Al2TiLaO6 in Imm2 | PBEsol | average volume per atom: 10.1 A^3/atom
D022 Al3Nb, uniaxial [001] strain of +2.4% | SevenNet-0 (machine-learned potential) | average volume per atom: 16.3 A^3/atom
Al3GaN4 in Pm-3m, at 8 GPa | PBEsol | average volume per atom: 8.4 A^3/atom
insoluble anhydrite (CaSO4) | r²SCAN | average volume per atom: 12.6 A^3/atom; vs expt.: volume = 12.72 Å³/atom (diffraction)
HfTi3O8 in Cmmm | GFN1-xTB (tight binding) | average volume per atom: 9.7 A^3/atom
In2PN in P3m1 | PBE | average volume per atom: 20.9 A^3/atom
KLaO2 in P63/mmc, P = 0.5 GPa | PBEsol | average volume per atom: 21.6 A^3/atom; vs expt.: KLaO2 (R-3m) at ambient pressure: volume = 18.49 Å³/atom (diffraction)
Zr2AlAuO6 in Pmm2, P = 5 GPa | MACE-MPA-0 (machine-learned potential) | average volume per atom: 13.4 A^3/atom
CdMg3S3Te in P3m1, +2% biaxial strain in the (0001) plane | r²SCAN | average volume per atom: 26.3 A^3/atom
TaZrCSi in P4/mmm | MACE-MPA-0 (machine-learned potential) | average volume per atom: 15.1 A^3/atom
NbSnS2 in P63/mmc, at 1.5 GPa | r²SCAN | average volume per atom: 20.6 A^3/atom; vs expt.: NbSnS2 (P63/mmc) at ambient pressure: volume = 20.78 Å³/atom (diffraction)
MoPt2-type Pt2V, (100) in-plane biaxial strain of +2.4% | PBE | average volume per atom: 15.3 A^3/atom; vs expt.: unstrained Pt2V (Immm): volume = 14.39 Å³/atom (diffraction)
ordered Ga0.75Al0.25P0.75As0.25 in Cm | PBEsol | average volume per atom: 20.8 A^3/atom
ordered GeSe0.5Te0.5 in Cm, Cm configuration, 50% heteroatomic pairs | r²SCAN | average volume per atom: 25.8 A^3/atom
H2SeO3 in P1, P = 2 GPa | rev-vdW-DF2 | average volume per atom: 10.0 A^3/atom
CrBaSb2 in I4/mmm | PBE | average volume per atom: 30.4 A^3/atom
CaPd2P2 in I4/mmm | r²SCAN | average volume per atom: 16.7 A^3/atom
InNbO4 in I-4m2, at 15 GPa | PET-OMAD-S (machine-learned potential) | average volume per atom: 12.8 A^3/atom; vs expt.: InNbO4 (P2/c) at ambient pressure: volume = 11.96 Å³/atom (diffraction)
TaZrC in P3m1 | PBE | average volume per atom: 15.4 A^3/atom
CdPb2S3 in P-3m1 | PET-MAD-S 1.6 (machine-learned potential) | average volume per atom: 24.4 A^3/atom
L10 FeNi, Cmmm symmetry prior to relaxation | PBE | average volume per atom: 11.3 A^3/atom; vs expt.: volume = 11.49 Å³/atom (diffraction)
CaMg4Nd in F-43m | MACE-MPA-0 (machine-learned potential) (remark: not the ground state) | average volume per atom: 28.0 A^3/atom
rock-salt AgF | optB88-vdW | average volume per atom: 15.4 A^3/atom; vs expt.: volume = 14.89 Å³/atom (diffraction)
GaBC in P-6m2 | r²SCAN (remark: doubtful) | average volume per atom: 10.9 A^3/atom